At the PBE0@PBE level, Al3InO6 in R3 (-1.5% biaxial strain parallel to (10-10)) shows a theoretical lowest direct bandgap of 6.089 eV.
According to PBE, siderite (FeCO3) in R-3c (remark: not the ground state) has a magnetic moment per atom of 0.00 μB/atom.
According to LDA, AlGa2PAs2 in I-4m2 has a heat of formation of -0.40 eV per atom.
According to PBEsol, Cu3Co in Cmmm (+3% [100] uniaxial strain, lateral dimensions fixed) has a theoretical energy gap of 0.00 eV.
According to PBEsol, Ta4HfC5 in R-3m (-1% biaxial strain parallel to (0001)) has an a of 3.130 Å, a unit-cell parameter c of 38.98 Å, a mass density of 14.49 g/cm³, a mean nearest-neighbour distance of 2.218 Å, a smallest first-neighbour distance of carbon of 2.210 Å and a longest C bond length in the first coordination shell of 2.269 Å.
According to PBE+D3(BJ), SnPBr in P3m1 has an average volume per atom of 26.2 Å³/atom.
At the PBEsol level, In2CS in R3m (remark: doubtful: it includes the strain energy of another functional's geometry) shows a heat of formation of 0.26 eV per atom.
At the PBEsol level, fluorite-type Al2Pt shows a mass density of 8.071 g/cm³, a mean nearest-neighbour distance of 2.553 Å, an a of 5.896 Å and an average distance from the Pt site to its 8 nearest neighbors of 2.553 Å. In the lab, it shows a density of 7.963 g/cm³ (X-ray) and a = 5.923 Å (polycrystal, XRD).